We ran r²SCAN on M'-LuTaO4 in P2/c and found that its strongest Raman line is 821 cm-1, its strongest Raman line percent of area is 33, its strongest Raman line efficiency is 260 ×10⁻⁹ per cm per sr, its total Raman efficiency is 790 ×10⁻⁹ per cm per sr and its mean electronic permittivity is 4.40. Experimentally, it has an electronic permittivity of 4.18 (M'-type fergusonite, P2/a, ceramic, 300 K, infrared reflectivity fit).

We ran HSE06+SOC on electrons in the conduction band of tetragonal ordered BeSn0.5Ge0.5P2 in I-4 and found that its highest power factor over relaxation time (300 K) is 10 ×10¹⁰ W/(m K² s), its highest power factor over relaxation time (600 K) is 37 ×10¹⁰ W/(m K² s) and its highest power factor over relaxation time (900 K) is 75 ×10¹⁰ W/(m K² s).

When Sr3Ge2P4 in P21/c (at 300 K) is calculated with r²SCAN+rVV10, the frequency below which heat is carried (50%) is 47 cm-1 and the frequency below which heat is carried (90%) is 85 cm-1.

When BaN in C2/m (at 300 K) is calculated with r²SCAN+rVV10, the lattice thermal conductivity (a) is 1.9 W/(m K), the lattice thermal conductivity (b) is 3.1 W/(m K) and the lattice thermal conductivity (c) is 2.1 W/(m K).

We ran r²SCAN+rVV10 on Ba3Mg2As4 in C2/m (at 300 K) and found that its cubic forces at classical thermal displacements percent of harmonic is 20, its four phonon percent of heat carrying phonons scattering is 9 and its tunnelling percent of conductivity is 4.

We ran r²SCAN+U on MgMnGe2O6 in C2/c and found that its vibrational free energy (50 K) is 73 meV/atom, its vibrational free energy (100 K) is 72 meV/atom, its vibrational free energy (200 K) is 64 meV/atom, its vibrational free energy (298 K) is 50 meV/atom, its vibrational free energy (600 K) is -30 meV/atom and its vibrational free energy (1000 K) is -190 meV/atom.

We ran r²SCAN on orthorhombic CuAlTeSe in I212121 (at 600 K) and found that its frequency below which heat is carried (50%) is 30 cm-1 and its frequency below which heat is carried (90%) is 65 cm-1.

We ran r²SCAN on tetragonal Al2TeS4 in I4/m (at 600 K) and found that its lattice thermal conductivity (a) is 2.6 W/(m K), its lattice thermal conductivity (b) is 2.6 W/(m K) and its lattice thermal conductivity (c) is 4.3 W/(m K).

We ran r²SCAN on orthorhombic yttrium indium sulfide Y3InS6 in Pnnm (remark: without LO-TO splitting) and found that its highest zone-center phonon frequency is 397 cm-1.

When L12 MnPd3 in Pm-3m is calculated with PBEsol, the plasma energy (carriers by spin, each) is 2.8 eV, the states at Fermi level (carriers by spin, each) is 0.49 per eV per atom, the electron phonon coupling lambda (carriers by spin, each) is 0.24 and the transport electron phonon coupling (carriers by spin, each) is 0.25.

We ran HSE06+SOC on electrons in the conduction band of hexagonal ordered Ba0.5Ca0.5As in P-62m and found that its Seebeck coefficient at 300 K (doping 1e+18 per cm³) is -490 μV/K, its Seebeck coefficient at 300 K (doping 1e+19 per cm³) is -301 μV/K, its Seebeck coefficient at 300 K (doping 1e+20 per cm³) is -152 μV/K and its Seebeck coefficient at 300 K (doping 1e+21 per cm³) is -14 μV/K.

When Sr3Si2P4 in C2/c (at 600 K) is calculated with r²SCAN+rVV10, the lattice thermal conductivity within one 100 nm grain (a) is 1.4 W/(m K), the lattice thermal conductivity within one 100 nm grain (b) is 1.2 W/(m K) and the lattice thermal conductivity within one 100 nm grain (c) is 1.2 W/(m K).